At the r²SCAN+rVV10 level, C₄H₁₆In₂N₂S₇Sb₂ [C2/c] shows a volume per atom of 14.2 A^3/atom. In experiments on it, the volume is 14.63 Å³/atom (296 K, diffraction). According to r²SCAN, Pb₂KRb₂F₇ [C2/m] has a volume per atom of 21.4 A^3/atom. According to r²SCAN, SrBaSi [F-43m] has a volume per atom of 40.1 A^3/atom. At the r²SCAN+rVV10 level, C20H14F4I2N4O2 [P-1] shows a volume per atom of 11.3 A^3/atom. Experiment gives it a volume of 11.90 Å³/atom (150 K, diffraction). At the r²SCAN level, Sc₄O₄S₃ [Amm2] shows a volume per atom of 14.2 A^3/atom. According to r²SCAN, Pb₄KO₈ [Cm] has a volume per atom of 16.3 A^3/atom. At the r²SCAN level, IrYCa [F-43m] shows a volume per atom of 26.0 A^3/atom. At the r²SCAN+U level, VAmSiO₅ [P-1] shows a volume per atom of 11.9 A^3/atom. According to r²SCAN, CuAg₃S₂ [I4₁/a] has a volume per atom of 19.2 A^3/atom. Measurements on CuAg3S2 (I41/amd) find a volume of 18.41 Å³/atom (diffraction). According to r²SCAN+rVV10, Bi₂PtFr₂ [Cmcm] has a volume per atom of 41.6 A^3/atom. According to r²SCAN, Sn₄Au₄Sc₃ [Immm] has a volume per atom of 21.7 A^3/atom. At the r²SCAN level, CrSmS₃ [Pnma] shows a volume per atom of 18.7 A^3/atom. At the r²SCAN level, WCaRa₂O₆ [Fm-3m] shows a volume per atom of 15.4 A^3/atom. According to r²SCAN+U, ZrNiSr₂O₆ [Fm-3m] has a volume per atom of 12.1 A^3/atom. At the r²SCAN+U level, CoTl₂GeO₆ [R3] shows a volume per atom of 11.5 A^3/atom. At the r²SCAN level, ZnRu₅Zr₂B₂ [P4/mbm] shows a volume per atom of 13.3 A^3/atom. According to r²SCAN, CdMg₂Cs₃F₉ [P-3m1] has a volume per atom of 15.6 A^3/atom. According to r²SCAN, ordered RhGa₀.₅Al₀.₅ [P4/mmm] has a volume per atom of 13.3 A^3/atom. According to r²SCAN, TcCrSrO₆ [P312] has a volume per atom of 13.3 A^3/atom. According to r²SCAN, Pd₂Ni₅Co₂ [C2/m] has a volume per atom of 11.7 A^3/atom. At the r²SCAN level, Ga₃InMg₄Ba₂ [P-4m2] shows a volume per atom of 26.9 A^3/atom. At the r²SCAN+rVV10 level, SOCl₂ (sulfurous oxychloride) [P2₁/c] shows a volume per atom of 22.9 A^3/atom. At the r²SCAN level, SnHfAg₂ [P4/mmm] shows a volume per atom of 19.7 A^3/atom. At the r²SCAN+rVV10 level, Ba5In2As6 [Pbam] shows a volume per atom of 32.1 A^3/atom.